Computed values

Calculations on rhombohedral LiVO$_{2}$ [R-3m] (-3% uniaxial strain parallel to [0001]) with PBE yield a volume of 8.5 Å^3/atom.
Calculations on hexagonal hafnium nitride [P6$_{3}$mc] with PBE yield a volume of 14.8 Å^3/atom. When HfN (Fm-3m) is measured, the volume is 11.53 Å³/atom (diffraction).
With PBE, we obtain for antifluorite rubidium selenide a volume of 45.1 Å^3/atom. When Rb2Se (Fm-3m) is measured, the volume is 42.97 Å³/atom (diffraction).
Calculations on TaNb3VN5 [Cm] (-3.6% biaxial strain in the (001) plane) with PBEsol yield a volume of 9.7 Å^3/atom.
With SevenNet-l3i5 (machine-learned potential), we obtain for CoAs [Pnma] (+1.5% biaxial strain in the (001) plane) a volume of 13.6 Å^3/atom. In the lab, unstrained CoAs (Pnma) shows a volume of 13.52 Å³/atom (diffraction).
Calculations on cubic potassium hexachlorostannate [Fm-3m] with r2SCAN yield a volume of 27.8 Å^3/atom. In experiments on it, the volume is 27.45 Å³/atom (diffraction).
With optB88-vdW, we obtain for TaP [P-6m2] a volume of 16.1 Å^3/atom.
With SevenNet-l3i5 (machine-learned potential), we obtain for orthorhombic Hf$_{2}$ZrNbO$_{8}$ [Pmm2] ((001) in-plane biaxial strain of +0.75%) a volume of 11.6 Å^3/atom.
Calculations on hexagonal AgCo [P-6m2] with PBE yield a volume of 14.6 Å^3/atom.
Calculations on BaSnHf2O6 [P4/mmm] with PBEsol yield a volume of 14.0 Å^3/atom.
Calculations on SnSi9C2 [Cm] (-1% uniaxial strain along [010]) with PBEsol yield a volume of 17.1 Å^3/atom.
With r2SCAN, we obtain for tetragonal ordered Cs$_{0.5}$Li$_{0.5}$CuBr$_{3}$ [I-4m2] (pressurized to 1.5 GPa) a volume of 26.8 Å^3/atom.
With LDA, we obtain for CoAl3 [Pm-3m] (+1.2% uniaxial strain along [111]) a volume of 13.0 Å^3/atom.
With PBE, we obtain for trigonal Hf$_{2}$MoN$_{3}$ [P-3m1] ((0001) in-plane biaxial strain of -1.2%) a volume of 11.1 Å^3/atom.
With MACE-MPA-0 (machine-learned potential), we obtain for Ta2Nb2Mo2C3 [C2/m] (+3% biaxial strain in the (001) plane) a volume of 14.0 Å^3/atom.
Calculations on monoclinic BiSb$_{3}$Se$_{4}$Te$_{2}$ [Pm] ((001) in-plane biaxial strain of +3%) with MACE-MPA-0+D3(BJ) (machine-learned potential) yield a volume of 29.1 Å^3/atom.
Calculations on monoclinic InVTe$_{4}$ [P2/m] with PBE+D3(BJ) yield a volume of 27.1 Å^3/atom.
Calculations on orthorhombic ordered Mo$_{0.75}$W$_{0.25}$S$_{2}$ [Pmm2] ((010) in-plane biaxial strain of -0.8%) with PBE+D3(BJ) yield a volume of 17.1 Å^3/atom.
Calculations on KFeF3 [Pm-3m] with PBE (remark: not the ground state) yield a volume of 14.3 Å^3/atom. Measurements on it find a volume of 13.98 Å³/atom (diffraction).
Calculations on A15 Ta$_{3}$Si [Pm-3n] (-3% uniaxial strain parallel to [110]) with PET-OMat-S (machine-learned potential) yield a volume of 16.7 Å^3/atom.
Calculations on B2 AgZn with optB88-vdW yield a volume of 15.9 Å^3/atom. In the lab, it shows a volume of 15.72 Å³/atom (diffraction).
Calculations on orthorhombic ordered Hf$_{0.5}$Zr$_{0.5}$MoSi [Pmc2$_{1}$] ((001) in-plane biaxial strain of -0.8%) with r2SCAN yield a volume of 16.5 Å^3/atom.
Calculations on tetragonal NaSb [P4/mmm] with PBEsol yield a volume of 25.2 Å^3/atom. In the lab, NaSb (P21/c) shows a volume of 29.80 Å³/atom (diffraction).
Calculations on tetragonal barium peroxide [I4/mmm] with optB88-vdW yield a volume of 17.0 Å^3/atom. When it is measured, the volume is 16.33 Å³/atom (diffraction).
Calculations on Sr2RuZrO6 [P4/mmm] (at 8 GPa) with MACE-MPA-0 (machine-learned potential) yield a volume of 13.2 Å^3/atom.
With MACE-MPA-0 (machine-learned potential), we obtain for rhombohedral TlLuS$_{2}$ [R-3m] (+1% uniaxial strain parallel to [0001]) a volume of 25.6 Å^3/atom.
Calculations on orthorhombic KAlZr$_{2}$O$_{6}$ [Amm2] (initial space group Cm) with PBEsol yield a volume of 18.0 Å^3/atom.
With GFN1-xTB (tight binding), we obtain for PtCo3Si4 [R3] a volume of 12.6 Å^3/atom.
With PBE, we obtain for trigonal Ga$_{2}$NAs [P3m1] a volume of 17.4 Å^3/atom.
With Tersoff (force field), we obtain for hexagonal ordered Si$_{0.5}$Ge$_{0.5}$ [P6$_{3}$/mmc] a volume of 21.3 Å^3/atom.
Calculations on Fe7Ni [C2/m] with EAM (force field) yield a volume of 11.5 Å^3/atom.
With PET-OMAD-S (machine-learned potential), we obtain for tetragonal ordered CdTe$_{0.5}$S$_{0.5}$ [P-4m2] a volume of 29.2 Å^3/atom.